Computed values

According to DFT-r2SCAN, Na2CoV3O8 (R3c) has a max. atomic spin moment m_s of 2.630 Bohr magnetons.
At the WC level, murashkoite (FeP) (+2% biaxial strain in the (010) plane) shows a max. atomic spin moment m_s of 0.577 Bohr magnetons. Experimentally, unstrained FeP (Pnma) has an ordered moment of 0.4 μB (for Fe, roughly, by neutron diffraction).
According to SCAN, Pb₃VMnO₈ (R3m, No. 160) has a max. atomic spin moment m_s of 1.639 Bohr magnetons.
At the DFT-r2SCAN level, AgCoSbF₆ (P4₂nm, No. 102) shows a max. atomic spin moment m_s of 2.750 Bohr magnetons.
According to DFT-PBEsol, CsVMo₂O₈ (P-3m1, No. 164) (at 4 GPa) has a max. atomic spin moment m_s of 1.490 Bohr magnetons.
At the LDA (VWN) level, NiO (R-3m) shows a max. atomic spin moment m_s of 1.222 Bohr magnetons. Experiment gives NiO (R-3m) an ordered moment of 2 μB (rhombohedral, for Ni, neutron diffraction).
According to PBE+U, GdPd₂Ga (Pnma, No. 62) has a max. atomic spin moment m_s of 6.920 Bohr magnetons.
At the PBE+U level, Tl₂In₂Cr₂O₇ (P-3m1, No. 164) shows a max. atomic spin moment m_s of 1.780 Bohr magnetons.